Computed values

tetragonal K$_{2}$CaBr$_{4}$ (space group I4/mmm); HSE06; average volume per atom 38 Å³/atom
hexagonal CaCdPH (space group P6$_{3}$mc), -1% (0001) biaxial strain; r2SCAN-L; average volume per atom 19 Å³/atom
cubic TbTe (terbium monotelluride) (space group Fm$\bar{3}$m), +2% (110) biaxial strain; PBEsol; average volume per atom 30 Å³/atom [measured: unstrained TbTe (Fm-3m): volume = 28.40 Å³/atom (diffraction)]
orthorhombic K$_{2}$UO$_{4}$ (potassium monouranate) (space group Cmmm); r2SCAN; average volume per atom 21 Å³/atom [measured: K2UO4 (I4/mmm): volume = 17.62 Å³/atom (diffraction)]
cubic ordered Na$_{0.25}$Li$_{0.75}$NbO$_{3}$ (space group Im$\bar{3}$m); PBEsol; average volume per atom 12 Å³/atom
orthorhombic MnCo$_{3}$Pd (space group Imm2); MACE-MPA-0 (machine-learned potential); average volume per atom 12 Å³/atom
cubic Lu$_{3}$ScSb$_{4}$ (space group Pm$\bar{3}$m), -1.5% [111] uniaxial strain; PET-OMAD-S+D3(BJ) (machine-learned potential); average volume per atom 26 Å³/atom
RuCuZn2 (space group Pm-3m); PBEsol; average volume per atom 13 Å³/atom
monoclinic K$_{4}$TlInCl$_{6}$ (space group C2/m); PBEsol; average volume per atom 31 Å³/atom
Ag2CuSbSe4 (space group Fmm2); PET-OMAD-S (machine-learned potential); average volume per atom 25 Å³/atom
triclinic CH$_{7}$F$_{5}$N$_{6}$O$_{2}$S (space group P$\bar{1}$), at a pressure of 3 GPa; r2SCAN+D3(BJ); average volume per atom 8 Å³/atom [measured: CH7F5N6O2S (P-1) at ambient pressure: volume = 10.11 Å³/atom (293 K, diffraction)]
hexagonal LaFCl$_{2}$ (space group P6$_{3}$/mmc); SevenNet-l3i5+D3(BJ) (machine-learned potential); average volume per atom 24 Å³/atom